Calculated properties

- Ba2MnNbO6 (space group Fm-3m), spins ferromagnetic: HSE06 hybrid DFT largest local spin magnetic moment μ$_{spin}$ 3.880 μ_B
- cobalt diphosphide (space group Pa-3): DFT-LDA calculated energy band gap 0.00 eV [expt.: CoP2 (P21/c): band gap 0.34 eV (powder, temperature dependence of resistivity)]
- SnTa$_{2}$TiC$_{4}$ (space group R3m): PET-OMAD-S (machine-learned potential) B$_{0}$ 243 GPa
- BeZn5S4Te2 (space group R3): DFT (PBEsol) volume per atom 20.9 Å³/atom
- ZnAg$_{2}$Br$_{2}$I$_{2}$ (space group P1): r2SCAN meta-GGA calculated energy band gap 2.47 eV
- PbCd2ZnSe4 (space group Cm): r2SCAN meta-GGA hole effective mass (harmonic mean over directions) 0.651 m_e, relative energy vs. the Pm ordering with 62% heteroatomic pairs -8.251 meV atom⁻¹
- Hg$_{3}$SnS$_{4}$ (space group P-43m), ε$_{biax}$ = +2% in the (001) plane: r2SCAN+SOC (remark: doubtful) hole effective mass (harmonic mean over directions) 1.096 m_e
- Mg2HgCdTe4 (space group P3m1): DFT (PBEsol) Hill shear modulus 12.16 GPa, aggregate Young's modulus Y (VRH) 33.01 GPa, elastic constant C$_{11}$ 56.88 GPa, elastic constant C$_{12}$ 33.26 GPa, elastic constant C$_{13}$ 26.39 GPa
- ε-nickel nitride, [1-100] axis strained uniaxially by -0.5%: DFT (PBEsol) volume per atom 9.5 Å³/atom
- W3ZrS7Te (space group P3m1), +1.6% biaxial strain in the (0001) plane, other dimensions held: r2SCAN+D3(BJ) average nearest-neighbor distance 2.487 Å, distance from sulfur to the closest atom in its first coordination shell 2.427 Å, largest S–ligand distance in the first coordination shell 2.527 Å
- C$_{2}$HCl$_{5}$ (space group P2$_{1}$/c): rVV10 electron effective mass m* 2.32 m_e
- RhPdBaGe$_{2}$ (space group C2): r2SCAN meta-GGA theoretical density 7.423 g cm⁻³, average nearest-neighbor distance 2.644 Å, unit-cell edge length a 5.986 Å, b 17.58 Å, unit cell dimension c 6.949 Å, interaxial angle β in the conventional cell 115.5 degrees